Task: estimate the rSCAN result for trigonal HfSiC2 [P3m1] (ε_[1-100] = +1%, uniaxial).
Answer: electron effective mass 0.35 m_0

Task: estimate the rigid-ion Morse (force field) result for Mg3ZnO4 [I4/mmm] (+2.4% biaxial strain in the (001) plane).
Answer: average volume per atom 9.7 Å3/atom

Q: What does optB88-vdW give for WC-type HfS [P-6m2] (remark: without LO-TO splitting)?
A: The highest-frequency Γ mode without LO–TO splitting is 306 cm⁻¹.

Q: What does LAK give for Al2SbAs [P-4m2]?
A: The formation energy referenced to the F-43m phases of AlAs and AlSb is 45.37 meV atom⁻¹.

Experiment gives unstrained SnO2 (P42/mnm) a band gap of 3.6 eV (300 K, optical).
Task: estimate the PBE+rVV10L result for rutile SnO2 [P4_2/mnm] ((001) biaxial strain, ε = -0.8%).
Answer: theoretical Eg (direct) 0.989 eV

Experimentally, MgGeN2 (Pna21) has a band gap of 4.28 eV (film, optical transmittance).
Q: What does PBEsol give for trigonal MgGeN2 [P3m1]?
A: The theoretical Eg (direct) is 0.211 eV.

Task: estimate the PBE result for D022 TiAl3 [I4/mmm].
Answer: N(E) within ~0.2 eV of EF 0.443 states/eV per atom and mean magnitude of the group velocity on the Fermi surface 4.573 10⁵ m/s

Q: What does LDA give for trigonal InB2N3 [P3m1]?
A: The electron effective mass is 0.34 m_0.